DFT results

Compound  Space group  System  Theory  Remark  Result  observed
BaDyO6I  P312  -  SevenNet-0 (machine-learned potential)  without LO-TO splitting  highest zone-center phonon frequency 625 cm⁻¹  -
Rh-Ni compound Rh$_{5}$Ni$_{3}$  Cmmm, #65  using the Cu$_{5}$Ni$_{3}$ cell parameters  DFT-PBEsol  -  density of states within about 0.2 eV of the Fermi level 1.584 states/eV per atom; spin polarisation near the Fermi level 1.20 %; largest spin moment on one atom 0.231 μB  -
chromium titanium niobium nitride CrTi$_{2}$NbN$_{4}$  R3m, #160  -  DFT-PBEsol  -  net magnetic moment 0.2 μB per atom  -
C4H4N6S2  C2/c  at 8 GPa  HLE16  doubtful  hole mass (harmonic mean over directions) 2.705 m_e  -
C$_{26}$H$_{34}$N$_{4}$  P$\bar{1}$, #2  under 1 GPa pressure  r2SCAN+D3(BJ)  doubtful: the cell isn't fully relaxed  mean electron effective mass 1.89 electron masses  -
lanthanum chromium ruthenium phosphide La$_{2}$CrRu$_{3}$P$_{4}$  P$\bar{4}$m2, #115  -  r2SCAN+SOC  -  theoretical band gap 0.0 eV  -
strontium uranium cadmium oxide Sr$_{2}$UCdO$_{6}$  Fm$\bar{3}$m, #225  -  DFT-r2SCAN  -  volume 16 Å³ per atom  -
ruthenium aluminum germanide Ru$_{12}$Al$_{2}$Ge  I4/m, #87  -  DFT-r2SCAN  -  density 10.82 g/cm³; mean distance to the nearest neighbour 2.643 Å; lattice constant a 6.016 Å; lattice constant c 11.36 Å; mean distance from the Ge site to its 12 nearest neighbours 2.701 Å  -
Ta-Mo-Ni-Ga compound TaMoNi$_{12}$Ga$_{2}$  I4/mmm, #139  -  DFT-r2SCAN  -  formation energy -0.3 eV per atom  -
RbGeO  I4/mmm, #139  -  DFT-r2SCAN  -  volume 27 Å³ per atom  -
BaLaAl2O6  P4/mmm  -  DFT (LDA)  -  theoretical band gap 0.0 eV  -
FeC$_{4}$O$_{4}$  Ibam, #72  uniaxial strain ∥ [100]: +2%  rev-vdW-DF2  -  theoretical smallest direct gap 2.047 eV  -
Ir-Co-Al compound Ir$_{2}$CoAl$_{4}$  P4/mmm, #123  using the Cu$_{2}$CoAl$_{4}$ cell parameters  PBEsol+SOC  -  density of states within about 0.2 eV of the Fermi level 0.425 states/eV per atom; largest spin moment on one atom 0.285 μB; largest orbital moment on one atom, in size 0.011 μB  -
hexagonal close-packed aluminium  -  uniaxial strain ∥ [0001]: -1.6%  DFT (LDA)  doubtful: the k-mesh, or the interpolation on it, may be too coarse  volume 16 Å³ per atom  unstrained Al (Fm-3m): volume = 16.41 Å³/atom (diffraction)
zirconium monosulfide  P4/nmm, #129  ε$_{biax}$ = +3% in the (110) plane  DFT-HSE06  -  theoretical band gap 0.0 eV  unstrained ZrS (NaCl type, Fm-3m): band gap = 0 eV (a metal, no gap)
BaPb$_{2}$Te$_{2}$Se  Immm, #71  using the SrPb$_{2}$Te$_{2}$Se cell parameters  DFT-PBEsol  -  shear modulus (Hill average) 20.79 GPa; Young's modulus (Hill average) 55.06 GPa; Poisson's ratio (Hill average) 0.325; longitudinal speed of sound in a polycrystal 3.260 km/s; transverse speed of sound in a polycrystal 1.662 km/s  -
Na-Hg compound NaHg  R$\bar{3}$m, #166  -  PET-OMAD-S (machine-learned potential)  -  energy relative to the Cmcm structure 71.93 meV/atom  -
TaAsSe  P4/nmm, #129  -  rMS-RPBEl  -  theoretical band gap 0.0 eV  -
Au-Pb-Bi compound AuPbBi  P3m1, #156  using the AuSnBi cell parameters  DFT-HSE06  -  density of states within about 0.2 eV of the Fermi level 0.403 states/eV per atom; mean Fermi velocity 12.54 10⁵ m/s  -
cesium vanadium bromide CsVBr$_{6}$  F$\bar{4}$3m, #216  -  DFT-PBEsol  doubtful: the gap is so narrow that the bands may be inverted  mean electron effective mass 1.24 electron masses  -
Zr3CrSe6  R-3  -  PET-OMat-S (machine-learned potential)  -  elastic constant C44 47.54 GPa; Poisson's ratio (Hill average) 0.165; longitudinal speed of sound in a polycrystal 4.159 km/s; transverse speed of sound in a polycrystal 2.634 km/s; elastic Debye temperature 306.1 K  -
W-Co-Pt compound WCoPt$_{2}$  I4/mmm, #139  non-spin-polarized  SOGGA11  doubtful: it includes the strain energy of another functional's geometry  energy relative to the ferromagnetic start 6.83 meV per Co atom  -
strontium tin copper selenide SrSnCuSe$_{3}$  P2$_{1}$/m, #11  -  DFT-r2SCAN  -  formation energy -1.0 eV per atom  -
ordered Mg$_{0.5}$Zn$_{0.5}$S$_{0.25}$Se$_{0.75}$  R3m, #160  using the Cd$_{2}$Zn$_{2}$SSe$_{3}$ cell parameters  DFT-r2SCAN  -  hole mass (harmonic mean over directions) 0.457 m_e  -
RbAlSbH  P6$_{3}$mc, #186  -  DFT (LDA)  -  theoretical band gap 1.6 eV  -
titanium monoboride  Pnma, #62  ε$_{biax}$ = +1.2% in the (010) plane  DFT-PBEsol  -  volume 11 Å³ per atom  unstrained TiB (Pnma): volume = 10.67 Å³/atom (diffraction)
Ti2VMoSe8  Pmm2  -  rev-vdW-DF2  -  volume 21 Å³ per atom  -
Sc-Ni-Ag compound Sc$_{3}$Ni$_{2}$Ag  P4/mmm, #123  ε$_{biax}$ = -1.2% in the (100) plane  PET-OMAD-S (machine-learned potential)  -  energy relative to the unstrained cell 2.162 meV/atom; mean in-plane stress, positive in tension -1.720 GPa  -
K$_{4}$LiCuAsBi  Cm, #8  -  DFT-PBEsol  -  formation energy -0.4 eV per atom  -
L12 PtNi$_{3}$  -  [110]–[001] shear strain: +1.2%  MEAM (force field)  -  energy relative to the unstrained cell 0.611 meV/atom; shear stress 1.365 GPa  -
Mn$_{6}$CO$_{2}$  P$\bar{3}$1m, #162  under 10 GPa pressure  rev-vdW-DF2+SOC  -  net magnetic moment 1.4 μB per atom  -
TiMo$_{2}$Si$_{3}$C$_{6}$  P3m1, #156  -  DFT-r2SCAN  -  formation energy -0.1 eV per atom  -